Calculated properties

MnFeAl2 (P4/mmm), -0.5% uniaxial strain along [100] by PET-OMat-S (machine-learned potential) → energy difference ΔE with respect to the unstrained lattice 0.175 meV per atom, σ_uniaxial (tensile > 0) -0.858 GPa
BaCaVO4 (I4mm), +1.5% biaxial strain in the (100) plane by PET-OMat-S (machine-learned potential) → energy difference ΔE with respect to the unstrained lattice 2.872 meV per atom, mean in-plane normal stress in the tension-positive convention 2.136 GPa
cadmium diphosphide (I4122) by r2SCAN → density ρ 4.304 g/cm^3, average nearest-neighbor distance ⟨dNN⟩ 2.344 Å, a 7.750 Å, c lattice constant 4.481 Å, P-site bond length averaged over the 4 nearest neighbours 2.417 Å; vs experimental value: a = 7.683, c = 4.46 Å (X-ray diffraction); CdP2 (tetragonal): density 4.19 g/cm³
titanium orthosilicate (P2) by AM05 (remark: doubtful) → electron effective mass 5.79 mₑ
ordered Na0.5Li0.5IrO2 (P2/m) by PBE → electron effective mass 1.21 mₑ
Co2PtNiSi4 (Pm), -0.5% biaxial strain in the (001) plane by PBEsol → d_max from Pt to its first coordination shell 2.814 Å, perpendicular strain ε⊥ along the (001) normal 0.461 %
GeSiCSn (P3m1), +2.4% uniaxial strain along [0001] by PBEsol → near-Fermi-level density of states (DOS, window half-width ≈ 0.2 eV) 0.095 states/eV per atom, energy difference ΔE with respect to the unstrained lattice 7.294 meV per atom, σ_uniaxial (tensile > 0) 5.173 GPa
MgCuAl4O8 (F-43m), -1% uniaxial strain along [001] by PBEsol → net magnetic moment μ 0.1 μB per atom
ordered Ga0.5Al0.5P (Cm) by r2SCAN → shortest Al–neighbor distance in the first coordination shell 2.360 Å, d_max from Al to its first coordination shell 2.375 Å
ordered In0.25Ga0.75Te0.25Se0.75 (P3m1), +1.5% biaxial strain in the (0001) plane, other dimensions held by PBE+D3(BJ) → lowest zone-centre optic mode frequency (negative when imaginary) 17.29 cm-1
ordered SnSe0.4Te0.6 (R-3m) by PET-OMat-S (machine-learned potential) → elastic stiffness constant C44 37.49 GPa, Poisson's ratio (Hill) 0.282, longitudinal sound speed in the polycrystalline material 3.321 km s⁻¹, transverse elastic wave velocity in the polycrystal 1.829 km s⁻¹, Debye temperature derived from elastic moduli 193.8 K
Ho2MnGe3 (P6/mmm) by PBE → a 8.426 Å, c lattice constant 3.919 Å
CdZnTe2 (R3m), +1% uniaxial strain along [11-20] by PBE → average volume per atom 33 Å^3/atom
PtRuGeSi (Pmn21) by MACE-MPA-0 (machine-learned potential) (remark: doubtful: it relaxed to a cell whose proportions differ from the given one's by over 8%) → average volume per atom 15 Å^3/atom
Ti3C2 MXene (P63/mmc) by r2SCAN (remark: doubtful) → near-Fermi-level density of states (DOS, window half-width ≈ 0.2 eV) 0.268 states/eV per atom
B3 lithium chloride by SevenNet-0 (machine-learned potential) → G_Hill 7.62 GPa, E_VRH 20.49 GPa, elastic stiffness constant C11 27.35 GPa, elastic stiffness constant C12 19.12 GPa, elastic stiffness constant C44 11.51 GPa, Poisson's ratio (Hill) 0.344; vs experimental value: LiCl (Fm-3m): Poisson's ratio 0.245 (298 K); LiCl (NaCl structure, Fm-3m): Young's modulus 47.97 GPa (polycrystal, 298 K, Voigt-Reuss-Hill average of single-crystal constants, from single-crystal elastic constants); LiCl (rock salt, Fm-3m): shear modulus 20.04 GPa (300 K, Hill average of single-crystal constants, ultrasonic pulse)